Formula; Symmetry; System; Theory; Remark; Result; measured
B2 iron rhodium; -; -; r2SCAN; -; "crystal density 9.84 g/cm3; energy relative to the most stable decomposition products -33 meV/atom; cohesive energy per atom 5.29 eV atom⁻¹; DOS at the Fermi level 0.86 per eV per atom"; -
Ga2TeS2; I41md; -; r2SCAN+rVV10; -; average volume per atom 25.4 Å3/atom; -
C2S7Cl6; P-1, triclinic; -; HSE06; -; calculated minimum direct energy gap 3.99 eV; -
AlSrSi5O2N7 (001) surface; P1, triclinic; -; r2SCAN; -; surface energy σ 1.80 J/m^2; -
zinc-blende GeSi (211) surface; -; -; r2SCAN; may be polar; surface energy σ 1.41 J/m^2; -
Al2TeSe2 (110) surface; Cc, monoclinic; -; r2SCAN; may be polar; surface energy σ 0.31 J/m^2; -
GaNiTb; Pnma, orthorhombic; -; r2SCAN; -; average volume per atom 17.8 Å3/atom; -
GdCsS4; P4/nbm, tetragonal; -; HSE06; -; formation energy -1.34 eV atom⁻¹; -
CaCuBi; P63/mmc; compare: mixture; LDA against the same mixture relaxed again; -; LDA energy relative to the mixture of competing phases 49 meV/atom; -
CsN2; Immm, orthorhombic; -; r2SCAN; -; incompressibility 16 GPa; -
Cr4GeSe8; F-43m, cubic; -; r2SCAN; -; "rigidity modulus 27 GPa; elastic modulus 70 GPa"; -
Mn5Sr5O13; P4/m, tetragonal; -; r2SCAN+U; -; average volume per atom 12.3 Å3/atom; volume 12.29 Å³/atom (293 K, diffraction)
SrBa3I8; Pm, monoclinic; -; the RPA on formation and cohesion (on r2SCAN's orbitals); -; "formation energy from exact exchange plus RPA correlation (EXX+RPA) -2.06 eV atom⁻¹; RPA atomization energy per atom 3.43 eV atom⁻¹"; -
Na2Mg(SO4)2·4H2O; P2_1/c, monoclinic; -; r2SCAN+rVV10; -; "crystal density 2.32 g/cm3; energy relative to the most stable decomposition products -4 meV/atom; cohesive energy per atom 4.14 eV atom⁻¹"; density 2.23 g/cm³ (blödite)
Zr7Ir3; P63mc; -; r2SCAN; -; net spin moment 0.00 μB/atom; -
Zr5PS4; Immm; -; r2SCAN; -; net spin moment 0.00 μB/atom; -